First-principles data

formula; symmetry; system; functional; result; expt.
ordered Mg0.25Zn0.75Sb; P21; temperature: 300; r²SCAN; lattice thermal conductivity κL in the c direction at 300 K from the phonon BTE with the r2SCAN functional 1.84 W/mK; -
Cs2ZnAlAs2I; I-4m2; temperature: 300; r²SCAN; lattice thermal conductivity κL in the c direction at 300 K from the phonon BTE with the r2SCAN functional 0.67 W/mK; -
CaDyLuTa2WN6; C2221; temperature: 300; r²SCAN; lattice thermal conductivity κL in the c direction at 300 K from the phonon BTE with the r2SCAN functional 20.92 W/mK; -
BiTeI; R-3m; temperature: 300; r²SCAN+rVV10; lattice thermal conductivity κL in the c direction at 300 K from the phonon BTE with the r2SCAN functional 0.61 W/mK; BiTeI (P3m1): thermal conductivity = 1 W/(m K) (polycrystal, 300 K, less the electrons' part, laser flash with Dulong-Petit heat capacity)
CsInSe2; C2/c; temperature: 300; r²SCAN+rVV10; lattice thermal conductivity κL in the c direction at 300 K from the phonon BTE with the r2SCAN functional 0.28 W/mK; -
ZnAlAsSe; R3m; temperature: 300; r²SCAN+rVV10; "lattice thermal conductivity κL in the c direction at 300 K from the phonon BTE with the r2SCAN functional 17.13 W/mK; κL enhancement of the isotopically pure crystal over natural abundance at 300 K in r2SCAN with van der Waals interactions 4.7 %"; -
LuScBr4Cl2; C2/m; temperature: 300; r²SCAN+rVV10; lattice thermal conductivity κL in the c direction at 300 K from the phonon BTE with the r2SCAN functional 1.44 W/mK; -
LiNbO2; P63/mmc; temperature: 300, grain: 20; r²SCAN; lattice thermal conductivity κL in the c direction at 300 K from the phonon BTE with the r2SCAN functional 5.45 W/mK; -
cubic BAs; F-43m; temperature: 300; r²SCAN+rVV10; "lattice thermal conductivity κL in the c direction at 300 K from the phonon BTE with the r2SCAN functional 1424.94 W/mK; κL enhancement of the isotopically pure crystal over natural abundance at 300 K in r2SCAN with van der Waals interactions 17.3 %"; thermal conductivity = 1500 W/(m K) (295 K, nanosecond TDTR)
Sc2O3; R-3c; temperature: 300, grain: 20; r²SCAN; lattice thermal conductivity κL in the c direction at 300 K from the phonon BTE with the r2SCAN functional 15.72 W/mK; Sc2O3 (bixbyite, Ia-3): thermal conductivity = 16.5 W/(m K) (303 K, undoped)
Al2Si5C5N2; R3m; temperature: 300, grain: 20; r²SCAN; lattice thermal conductivity κL in the c direction at 300 K from the phonon BTE with the r2SCAN functional 184.61 W/mK; -
Mg3Ta6O11; P-3m1; temperature: 300; r²SCAN; lattice thermal conductivity κL in the c direction at 300 K from the phonon BTE with the r2SCAN functional 13.58 W/mK; -
CdGa2SiP4; I-42m; temperature: 300; r²SCAN; lattice thermal conductivity κL in the c direction at 300 K from the phonon BTE with the r2SCAN functional 20.84 W/mK; -
Ag4Bi2O5; Pnna; temperature: 300; r²SCAN+rVV10; lattice thermal conductivity κL in the c direction at 300 K from the phonon BTE with the r2SCAN functional 0.89 W/mK; -
Mg3As2; I41/acd; temperature: 300; r²SCAN+rVV10; lattice thermal conductivity κL in the c direction at 300 K from the phonon BTE with the r2SCAN functional 2.80 W/mK; -
W2SiS6; P-3m1; temperature: 300; r²SCAN+rVV10; lattice thermal conductivity κL in the c direction at 300 K from the phonon BTE with the r2SCAN functional 0.99 W/mK; -